Simulation summary

r2SCAN+rVV10 predicts that BaPo in Fm-3m has a mean atomic volume of 46 Å^3/atom.
r2SCAN+U gives Zn7BeFe4P8O32 in P1, No. 1 a mean atomic volume of 12 Å^3/atom.
DFT-r2SCAN predicts that FeVAs2 in Pmc2_1, No. 26 has a mean atomic volume of 15 Å^3/atom.
DFT-r2SCAN predicts that In2Ti5 in P2_1/m, No. 11 has a mean atomic volume of 18 Å^3/atom.
r2SCAN+rVV10 gives Sr5V3O13 in P63/m a mean atomic volume of 15 Å^3/atom.
Experiment gives MnCs2S2 (Ibam) a volume of 33.54 Å³/atom (diffraction). r2SCAN+rVV10 predicts that MnCs2S2 in Ibam, No. 72 has a mean atomic volume of 32 Å^3/atom.
HSEsol predicts that ZrGa16La7O36 in P1, No. 1 has a mean atomic volume of 13 Å^3/atom.
r2SCAN+rVV10 predicts that V3Sb4 in C2/m, No. 12 has a mean atomic volume of 21 Å^3/atom.
DFT-r2SCAN predicts that Ag32O in Pm-3m, No. 221 (without spin polarization) has a mean atomic volume of 17 Å^3/atom.
DFT-r2SCAN predicts that Rh9Er2B6 in P6/mmm, No. 191 has a mean atomic volume of 13 Å^3/atom.
DFT-r2SCAN predicts that SnNi2Gd in Pmma, No. 51 has a mean atomic volume of 18 Å^3/atom.
DFT-r2SCAN predicts that scheelite-type OsKO4 has a mean atomic volume of 17 Å^3/atom.
DFT-r2SCAN predicts that Hf3Cu2Tl2Se8 in C2/m, No. 12 has a mean atomic volume of 25 Å^3/atom.
r2SCAN+rVV10 predicts that VIr2Te2 in Pnma, No. 62 has a mean atomic volume of 20 Å^3/atom.
r2SCAN+rVV10 gives GaHg2AgS4 in I-42m, No. 121 a mean atomic volume of 23 Å^3/atom.
DFT-r2SCAN predicts that OsPa in Cmcm, No. 63 has a mean atomic volume of 21 Å^3/atom.
DFT-r2SCAN gives ZnPd3 in I4/mmm, No. 139 a mean atomic volume of 15 Å^3/atom.
DFT-r2SCAN predicts that Co2Si3 in P63cm (no spin) has a mean atomic volume of 12 Å^3/atom.
r2SCAN+rVV10 predicts that Cd2CuBSe4 in I-42m, No. 121 has a mean atomic volume of 22 Å^3/atom.
DFT-HSE06 predicts that Bi16GeO40S7 in P1, No. 1 has a mean atomic volume of 15 Å^3/atom.
DFT-r2SCAN gives Ti4N3 in C2/m, No. 12 a mean atomic volume of 11 Å^3/atom.
r2SCAN+rVV10 gives Cu2AgSbTe4 in I-42m, No. 121 a mean atomic volume of 29 Å^3/atom.
r2SCAN+rVV10 gives Hf3InN2 in P6_3/mmc, No. 194 a mean atomic volume of 15 Å^3/atom.
rev-vdW-DF2 predicts that Sb2Se2S in R-3m, No. 166 has a mean atomic volume of 26 Å^3/atom.